First-principles data

We ran PET-OMat-S (machine-learned potential) on barium aluminum niobate (Fm-3m) and found that its directionally averaged lattice thermal conductivity κ_L at 300 K is 7.008 W/(m·K) and its directionally averaged lattice thermal conductivity at 300 K without isotope scattering is 7.033 W/(m·K).
When NaAlPH (P6_3mc) (at 2.5 GPa) is calculated with DFT-PBEsol, the lowest optical phonon frequency at Γ (imaginary shown as negative) is 92.46 cm^-1, the mean clamped-ion dielectric constant is 6.111, the isotropically averaged refractive index n(λ → ∞) is 2.472 and the double refraction (n_e − n_o) is -0.382.
When MgBe2Zn2Se5 (R3m) is calculated with PET-OMAD-S (machine-learned potential), the Hill-averaged shear modulus G_H is 27.47 GPa, the VRH-averaged elastic modulus E is 71.95 GPa, the C11 is 104.2 GPa, the C12 is 41.68 GPa, the C13 is 36.83 GPa and the C33 is 129.9 GPa.
When CdZn4S2Te3 (R3m) (+1.6% biaxial strain in the (10-10) plane) is calculated with DFT-HSE06, the V/N is 26.9 Å3/atom.
We ran DFT-PBEsol on Mn5Fe (P-62m) (+1.12% shear strain between [11-20] and [1-100]) and found that its lowest optical phonon frequency at Γ (imaginary shown as negative) is 134.2 cm^-1.
When Ni2GeO6 (C2/m) is calculated with rVV10, the V/N is 10.5 Å3/atom.
When MnFe2Ni (I4/mmm) is calculated with OFR2 (remark: doubtful: it includes the strain energy of another functional's geometry), the E_form is -0.01 eV per atom.
Experimentally, KO4Cl (Pnma) has a band gap of 6.0 eV (approximate value). When KO4Cl (I-42m) is calculated with MS2, the calculated lowest direct bandgap is 6.633 eV.
We ran DFT-PBEsol on Sr2GeN2F2 (P-3m1) and found that its V/N is 18.4 Å3/atom.
When HfGeAs (P4/nmm) is calculated with DFT-r2SCAN, the E_form is -0.72 eV per atom.
When BaCo2F6 (P-31m) (+2.4% uniaxial strain along [11-20]) is calculated with PBEsol+U, the maximum local spin moment is 2.775 μ_B.
When Ba2HgO2Br2 (C2/m) (+2.4% uniaxial strain along [001]) is calculated with DFT-r2SCAN, the V/N is 26.9 Å3/atom.
Experiment gives SiC (R3m) a volume of 10.36 Å³/atom (diffraction). We ran GFN1-xTB (tight binding) on 4H-SiC (P63mc) and found that its V/N is 11.3 Å3/atom.
We ran DFT-r2SCAN on ordered Ti0.75Hf0.25Al2 (P3m1) and found that its density is 4.612 g/cc, its average nearest-neighbor distance is 2.687 Å, its a-axis length is 5.145 Å, its c is 8.448 Å and its average distance from the Ti site to its 16 nearest neighbors is 3.049 Å.
We ran DFT-r2SCAN on GeGa2O4 (Ama2) (remark: without LO-TO splitting) and found that its highest Γ-point phonon frequency is 874 cm^-1.
When Ga3PAs2 (I-4m2) (+2.4% biaxial strain in the (001) plane) is calculated with DFT-r2SCAN (remark: without LO-TO splitting), the highest Γ-point phonon frequency is 342 cm^-1.